Computed values

## ferroelectric LiTaO3 in R3c, Ti substituting for Ta, 1 in 8
GGA-PBEsol results
net spin moment of the cell: 1 μB
largest spin moment on one atom: 0.115 μB

## monoclinic W₂MoSi₆(100) surface in C2/m, 11.8 Å thick film
SevenNet-0 (machine-learned potential) results
surface energy: 1.7 J/m2

## orthorhombic Mg₂CdO₃(010) surface in Immm, 6.7 Å thick film
LDA (VWN) results
remark: doubtful: it includes the strain energy of another functional's geometry
surface energy: 0.9 J/m2

## trigonal ordered PbS₀.₅Se₀.₅(112̄0) surface in P3m1, 10.1 Å thick film
SCAN results
theoretical band gap: 1.7 eV
lab value: bulk PbS0.5Se0.5 (alloy, Fm-3m): band gap = 0.33 eV (300 K)

## rhombohedral Pb₅Sb in R32, neutral Pb_{Sb} center, Pb-rich environment, 24 atoms per supercell
optB88-vdW results
remark: doubtful: it includes the strain energy of another functional's geometry
formation energy: 0.3 eV

## D019 YAl₃
PET-MAD-S 1.6 (machine-learned potential) results
formation energy: -0.5 eV/atom
lab value: formation enthalpy = -185.6 kJ/mol (Calvet calorimetry)

## rhombohedral CuCrSe₂(112̄0) surface in R3m, 3.7 Å thick film
GGA-PBEsol results
work function: 4.8 eV

## Sn2Ge2SeTe3 in Pm, sheet, 2 layers
rev-vdW-DF2 results
remark: doubtful
cleavage energy: 0.4 J/m2

## alpha-MgCl₂ in R3̄m, sheet, layer count 2
LDA results
electron affinity: 3.2 eV

## rhombohedral LaAlO₃
LDA results
volume: 11 Å³/atom
lab value: volume = 10.85 Å³/atom (diffraction)

## orthorhombic TiNiGe₂(100) surface in Pmn2₁, 7.7 Å thick film
optB88-vdW results
remark: doubtful: it includes the strain energy of another functional's geometry
surface energy: 1.2 J/m2

## wurtzite AlP in P6₃mc
HSEsol results
theoretical band gap: 2.6 eV
lab value: AlP (F-43m): band gap = 2.45 eV (300 K)

## TiO2, (101) film, about 10 Å thick, with Se for the outermost O
LDA results
ionization energy: 6.5 eV

## WC-type NbN(112̄0) surface in P6̄m2, 7.3 Å thick film
rev-vdW-DF2 results
remark: doubtful: it includes the strain energy of another functional's geometry
surface energy: 3.3 J/m2

## orthorhombic ordered PtGe₀.₅Si₀.₅(010) surface in Pmc2₁, 6.1 Å thick film
GGA-PBE results
work function: 4.7 eV

## trigonal TiS₂ in P3̄m1, sheet, layer count 3
rVV10 results
remark: doubtful
density of states within about 0.2 eV of the Fermi level: 0.143 states/eV per atom